First-principles data

Calculations on KBiHf2O6 in Pmm2 with DFT-PBEsol yield a unit-cell parameter a of 4.084 angstrom, a b-axis length of 8.293 angstrom, a unit cell dimension c of 4.156 angstrom, a density of 8.270 g/cm3, a mean distance to the closest neighbouring atom of 2.144 angstrom and a smallest first-neighbour distance of potassium of 2.852 angstrom.
With DFT-PBEsol, we obtain for aluminum niobate (AlNbO₄) in P4̄m2 (lattice parameters set to ScNbO₄ values) (remark: doubtful) a CBM effective mass of 0.67 m_e.
Calculations on LiCuS in F4̄3m (P = 4 GPa) with PBEsol+U yield a static dielectric constant of 9.3.
Calculations on rubidium iron molybdate (RbFeMo₂O₈) in P3̄m1 (uniaxial strain ∥ [11̄00]: +1.5%) with DFT (LDA) yield a unit-cell parameter a of 5.558 angstrom, a unit cell dimension c of 7.038 angstrom, a density of 4.112 g/cm3, a mean distance to the closest neighbouring atom of 1.855 angstrom, a smallest first-neighbour distance of oxygen of 1.727 angstrom and a longest O–neighbour distance in the first coordination sphere of 1.847 angstrom. In experiments on unstrained RbFeMo2O8 (P-3m1), a = 5.69, c = 7.48 Å.
With DFT (LDA), we obtain for ZrSiO4 in F-43m a calculated bandgap of 4.81 eV. In the lab, ZrSiO4 (phase not stated) shows a band gap of 6.5 eV.
With MACE-MPA-0 (machine-learned potential), we obtain for In₃GaAl₃P₇ in R3m a stiffness matrix element C44 of 30.51 GPa.
Calculations on Hf₂W in Fmmm with DFT-PBEsol yield a density of 15.71 g/cm3, a mean distance to the closest neighbouring atom of 2.760 angstrom, a unit-cell parameter a of 3.316 angstrom, a b-axis length of 4.854 angstrom, a unit cell dimension c of 14.21 angstrom and a ⟨d_NN⟩ (Hf site, 14-fold coordination) of 3.145 angstrom.
Calculations on KMnAs in P4/nmm with DFT-PBEsol yield a net spin moment of 0.00 μB/atom.
With DFT-r2SCAN, we obtain for La₂ScAl₃O₉ in P3̄m1 (lattice parameters set to La₂YAl₃O₉ values) a mean distance to the closest neighbouring atom of 2.021 angstrom and a ⟨d_NN⟩ (Sc site, 12-fold coordination) of 2.626 angstrom.
With DFT-PBEsol, we obtain for Pb₂CuWO₆ in I4/m (uniaxial strain ∥ [001]: +3%) a density of states within about 0.2 eV of the Fermi energy of 0.131 states/eV per atom, a spin polarization around the Fermi energy of 46.24 %, a maximum site-projected spin moment of 0.441 μB, a strain energy of 2.921 meV atom⁻¹ and a uniaxial normal stress (compression negative) of 2.625 GPa.
Calculations on awaruite (Ni₃Fe) with DFT-r2SCAN yield a stiffness matrix element C12 of 167.3 GPa, a stiffness matrix element C44 of 148.2 GPa, a maximum site-projected spin moment of 3.158 μB, an isotropic Poisson ratio (VRH) of 0.282, a longitudinal sound velocity v_l (polycrystalline) of 6.351 km/s and a speed of sound (shear waves, polycrystal) of 3.497 km/s. In experiments on it, the C12 is 148 GPa (298 K), the C44 is 123 GPa (rectangular parallelepiped resonance) and the ordered moment is 3.1 μB (single crystal, for Fe, 300 K, atomically ordered, neutron scattering).
With SevenNet-l3i5 (machine-learned potential), we obtain for wurtzite gallium antimonide (uniaxial strain ∥ [112̄0]: +1.2%) a strain energy of 0.581 meV atom⁻¹ and a uniaxial normal stress (compression negative) of 0.527 GPa.